[HSE06] Ag2CdSiTe3Se [Cm, no. 8]: Heyd–Scuseria–Ernzerhof (HSE06) bulk modulus B = 43.4 GPa, modulus of rigidity from HSE06 = 16 GPa, E (HSE06) = 42 GPa
[r2SCAN] HfNi4P2 [P42/mnm, no. 136]: modulus of rigidity = 87 GPa, Young's modulus = 230 GPa
[HSE06] Hg2ZnS3 [Cmc21, no. 36]: theoretical electronic band gap = 1.3 eV
[r2SCAN+U] SnV3O9 [Cc, no. 9]: theoretical electronic band gap = 0.7 eV
[HSE06] AgInTeSe [I212121, no. 24]: theoretical electronic band gap = 0.9 eV
[AFQMC on the volume (with the RPA's size correction)] Ba3Sc2O5Te [P4/mmm, no. 123]: AFQMC bulk modulus = 77.4 GPa, equilibrium volume V_0 from auxiliary-field QMC = 18.93 A^3/atom, relative AFQMC correction to the equilibrium volume = -0.7 %
[r2SCAN] V2Mn4Al3 [P-3m1, no. 164], (10-13) facet: WF = 4.6 eV
[r2SCANh] LuVO3 [Pnma]: energy gap at the r²SCANh level = 1.75 eV, difference between the direct and fundamental band gaps (r2SCANh) = 0.01 eV
[r2SCAN] Ga2Si2O7 [P21/c], (100) surface: E_vac − E_VBM = 8.4 eV
[optB86b-vdW] SbI [C2/m]: volumetric mass density = 5.43 g/cm3, energy relative to competing phases = 32 meV per atom
[r2SCAN] SrAg9Al2 [I41/amd, no. 141]: volume = 19 A^3/atom
[r2SCAN] K3Ga2As2 [Immm, no. 71]: formation enthalpy = -0.6 eV per atom
[HSE06] In2GeSe4 [C2/m, no. 12]: theoretical minimum direct energy gap = 0.91 eV, theoretical E_g (with SOC) = 0.53 eV
[r2SCAN] Cu2B2Te3S [C2, no. 5], (101) facet: surface formation energy = 0.3 J m-2
[diffusion Monte Carlo on cohesion (with LDA's fixed nodes, against r2SCAN+rVV10)] fluoborite (Mg3(BO3)F3): DMC correction to E_coh = -0.16 eV per atom
[r2SCAN] ZrTi2Ge [Cmcm, no. 63], (131) facet: surface formation energy = 1.9 J m-2
[r2SCAN+U] Li4Fe3Ti3Sb2O16 [P1, no. 1]: theoretical minimum direct energy gap = 0.50 eV
[r2SCAN] MnFeSi2 [P21, no. 4], (100) facet: WF = 4.5 eV
[r2SCAN+rVV10] SnF4 [I4/mmm, no. 139]: volumetric mass density = 5.11 g/cm3, energy relative to competing phases = -539 meV per atom, atomization energy per atom = 4.08 eV per atom [measured: density 4.78 g/cm³ (tetragonal), cohesive energy 3.69 eV per atom (heats of formation)]
[HSE06] Sr2Mn2O5 [Pbam, no. 55]: theoretical minimum direct energy gap = 3.27 eV, volumetric mass density = 5.38 g/cm3, energy relative to competing phases = -25 meV per atom
[r2SCAN] chalcopyrite BeSiP2: net magnetic moment μ = 0.0 μB per atom
[r2SCAN] YFe6Ga6 [Immm, no. 71]: net magnetic moment μ = 1.0 μB per atom [measured: YFe6Ga6 (alloy, I4/mmm): saturation moment per atom 0.6615 μB (magnetization)]
[r2SCAN] V5Cr4Ru [P4/mmm], no spin: K_0 = 246 GPa
[G0W0 from r2SCAN] MgV2O5 [Cmcm], start: r²SCAN: r2SCAN+G0W0 band gap = 3.51 eV, G0W0/r2SCAN lowest spin-allowed direct bandgap = 3.53 eV, splitting between majority- and minority-spin conduction band minima in r²SCAN-based G0W0 = 0.00 eV, spin splitting ΔE_VBM (G₀W₀/r²SCAN) = 0.00 eV
[r2SCAN] L10 CrPt [P4/mmm], (101) surface: WF = 4.7 eV
[r2SCANh] Li2Pt2H5 [Imma, no. 74]: formation enthalpy = -0.4 eV per atom
[HSE06] P4O7Se [P-1, no. 2]: theoretical minimum direct energy gap = 4.69 eV
[HSE06] PbMgGa2N4 [I-42m, no. 121]: theoretical minimum direct energy gap = 1.59 eV
[r2SCAN+U] SrCu3Mn4O12 [Im-3]: volumetric mass density = 6.01 g/cm3, energy relative to competing phases = 12 meV per atom
[r2SCAN] BaCdS2 [Pnma], (100) surface: surface formation energy = 0.6 J m-2
[r2SCAN] Sr3Si4P6 [P21/m, no. 11]: volume = 23 A^3/atom
[AFQMC on cohesion (against r2SCAN)] Mg2SiO4 [Fd-3m, no. 227]: change in cohesive energy on going from DFT to auxiliary-field QMC = 0.00 eV per atom